DFT results

With LDA, we obtain for trigonal Sn₃BiSbSe₆ (P312, No. 149) a formation energy of -0.2 eV per atom. With BEEF-vdW, we obtain for LaSc2F3At6 (Cm) a formation energy of -2.2 eV per atom. Calculations on tetragonal La₂Bi (I4/mmm, No. 139) with r2SCAN yield a formation energy of -0.9 eV per atom. Calculations on monoclinic Sc₃Co₆AlIn₂ (C2/m, No. 12) with LDA (remark: doubtful: it includes the strain energy of another functional's geometry) yield a formation energy of -0.3 eV per atom. With HSE06, we obtain for monoclinic CsAlSe₃ (Cc, No. 9) a formation energy of -1.1 eV per atom. With PBEsol, we obtain for HfMo2C3 (P-3m1) a formation energy of -0.3 eV per atom. With SevenNet-0 (machine-learned potential), we obtain for Ag3SeF2 (Immm) (remark: doubtful: it relaxed to a cell whose proportions differ from the given one's by over 8%) a formation energy of -0.7 eV per atom. With r2SCAN, we obtain for tetragonal Y₂AgSn (P4/mmm, No. 123) a formation energy of -0.6 eV per atom. Calculations on orthorhombic RuPtRhAl₃ (Amm2, No. 38) with HSE06 yield a formation energy of -0.9 eV per atom. With PET-MAD-S 1.6 (machine-learned potential), we obtain for trigonal Ti₃Se₅Te (P3m1, No. 156) (remark: doubtful: it includes the strain energy of another functional's geometry) a formation energy of -1.2 eV per atom. Calculations on cubic RhNiAl₂ (Fm3̄m, No. 225) with r2SCAN yield a formation energy of -0.9 eV per atom. With r2SCAN+D4, we obtain for monoclinic CsK₃Au₂Sb₂ (Pm, No. 6) a formation energy of -0.6 eV per atom. Calculations on monoclinic KBaBO₃ (C2/m, No. 12) with PBEsol+D3(BJ) (remark: doubtful: it includes the strain energy of another functional's geometry) yield a formation energy of -2.6 eV per atom. Calculations on KSbS (P21/m) with r2SCAN yield a formation energy of -0.8 eV per atom. Calculations on rhombohedral LiInS₂ (R3̄m, No. 166) with HSE06 yield a formation energy of -1.0 eV per atom. Calculations on triclinic NaLa₂TaS₄O₂ (P1, No. 1) with BLYP yield a formation energy of -2.3 eV per atom. Calculations on Ti2Pt2SnSi (P-4m2) with LDA (remark: doubtful: it includes the strain energy of another functional's geometry) yield a formation energy of -0.9 eV per atom. With SG4, we obtain for monoclinic Be₂SnGeP₂As₂ (C2, No. 5) a formation energy of -0.2 eV per atom. With LDA, we obtain for orthorhombic V₂SnWS₈ (Pmm2, No. 25) (remark: doubtful: it includes the strain energy of another functional's geometry) a formation energy of -0.7 eV per atom. Calculations on tetragonal ZnHg₄Se₂Te₃ (I4̄m2, No. 119) with PET-MAD-S 1.6 (machine-learned potential) yield a formation energy of -0.3 eV per atom. With r2SCAN+SOC, we obtain for hexagonal SrSi₂ (P6₃/mmc, No. 194) a formation energy of -0.4 eV per atom. Experiment gives SrSi2 (I41/amd) a formation enthalpy of -120.9 kJ/mol (298 K, Knudsen effusion mass spectrometry and weight loss). Calculations on tetragonal CdZnGe₂Sb₄ (I4̄, No. 82) with r2SCAN yield a formation energy of 0.0 eV per atom. Calculations on tetragonal Ag₂MgI₄ (P4̄2m, No. 111) with WC yield a formation energy of -0.7 eV per atom. With r2SCAN, we obtain for monoclinic Ac₄N₂SeO₂ (C2/m, No. 12) a formation energy of -2.3 eV per atom. With rVV10, we obtain for monoclinic InGaAt₆ (C2, No. 5) a formation energy of -0.4 eV per atom. With PET-OMat-S (machine-learned potential), we obtain for orthorhombic Ge₂Si₅C (Pmm2, No. 25) a formation energy of 0.2 eV per atom. Calculations on ZrMo4 (R-3m) with PET-OMat-S (machine-learned potential) yield a formation energy of 0.0 eV per atom. Calculations on rhombohedral MgCdZn₂O₄ (R3m, No. 160) with r2SCAN yield a formation energy of -1.8 eV per atom. With r2SCAN, we obtain for orthorhombic GaAl₄P₅ (Imm2, No. 44) a formation energy of -0.7 eV per atom. With HSE06, we obtain for monoclinic Na₃LiCu₄S₄ (C2/m, No. 12) a formation energy of -0.8 eV per atom. Calculations on orthorhombic InGa₄Sb₃Te₃ (Pmm2, No. 25) with PET-OMat-S (machine-learned potential) yield a formation energy of -0.2 eV per atom. Calculations on cubic Hf₂VW (Fm3̄m, No. 225) with PET-OMat-S (machine-learned potential) yield a formation energy of 0.1 eV per atom.